Computed values

δ-AuSn [P63/mmc] by PW91 → volume per atom 24.0 Å³ per atom; vs measured: volume 22.35 Å³/atom (diffraction)